Calculated properties

Formula	Space group	Case	Method	Remark	Net moment [μB/atom]	lab value
α-cobalt	#194	-2.4% strain along [1$\bar{1}$00], no Poisson relaxation	HSE06 hybrid DFT	-	1.85	unstrained Co (P63/mmc): saturation moment per atom = 1.72 μB (extrapolated to 0 K)
NiTa$_2$Br$_{12}$	#2	-	PBEsol+SOC	-	0.13	-
LuMoO$_4$	#15	-	mTASK	-	0.17	-
Al$_2$IrCrO$_8$	#65	-	DFT (PBEsol)	-	0.21	-
alpha-nickel molybdate	#12	+1.6% biaxial strain parallel to (001)	HISS	-	0.33	-
MgVO3	Cmcm	-3% biaxial strain in the (010) plane	DSH	-	0.20	-
Fe13Ga3	Amm2	-	PBEsol+SOC	-	1.87	-
Ru$_2$Cu$_7$Al$_3$	#119	+3% biaxial strain parallel to (001)	r2SCAN meta-GGA	-	0.07	-
CrFe$_2$Al	#216	-	DFT-LDA	doubtful	0.69	CrFe2Al (L2_1, Fm-3m): saturation moment per atom = 0.417 μB
CmSe$_2$	#225	-	rMS-RPBEl	-	2.01	-
L12 Fe$_3$Ga	-	ε_[110] = -1%, uniaxial	DFT (PBEsol)	-	1.74	-
GeMn$_2$F$_6$	#162	-	PBEsol+U	-	1.11	-
ordered MnSe$_{0.5}$Te$_{0.5}$	#59	+2% biaxial strain parallel to (001)	DFT (PBEsol)	not the ground state	2.14	-
MnSnCl$_6$	#149	with the lattice vectors of MgSnCl$_6$	mTASK	-	0.62	-
Cu$_2$ZnO$_4$	#227	-	r2SCAN meta-GGA	-	0.57	-
Fe$_5$GaIn$_2$	#123	-	DFT (PBEsol)	-	1.33	-
ZrNbMn$_2$	#141	FM ordering	BEEF-vdW	-	0.08	-
BaCoO$_2$	#67	-	TM	-	0.00	-
CoPtAgCu	#25	-	HSE06 hybrid DFT	-	0.62	-
sodium uranate(V) (NaUO$_3$)	#221	-	r2SCAN meta-GGA	-	0.20	-
Ti$_3$Pd$_2$PtIn$_3$	#189	ε_[0001] = +3.6%, uniaxial	DFT (PBEsol)	-	0.12	-
LiMnAs	#129	-	rSCAN	-	0.00	-
Sc$_6$IrCo$_5$	#65	+4.5% strain along [001], no Poisson relaxation	HSE12s	-	0.17	-
Fe2AlB2	Cmmm	spins up-up-down	PBEsol+SOC	-	0.21	Fe2AlB2 (orthorhombic Fe2AlB2 type, Cmmm): saturation moment per atom = 0.5 μB (powder, SQUID magnetometry)
IrTl2BiO8	Cmmm	-	r²SCAN+SOC	-	0.15	-
Co2Ir3Al4	Pmmm	spins parallel	v2-sregTM	-	0.47	-
tetragonal bilayer strontium ruthenate	-	shear strain of +1.8% between the [110] and [001] directions	DFT (PBEsol)	-	0.29	-
Eu2GeN2O2	P-3m1	-	HSE06 hybrid DFT	-	1.71	-
cubic RbFeCl₃	Pm3̄m	-1.5% [001] uniaxial strain	PBEsol+SOC	-	0.00	-
Fe3Au8	C2/m	spins alternating (010) planes	DFT (PBEsol)	-	0.00	-
MnZn2WO6	P1	spins up-up-down	BLYP	-	0.17	-
anti-ThCr2Si2-type Dy$_2$BiO$_2$	-	2.5 GPa	HSE06 hybrid DFT	-	2.04	-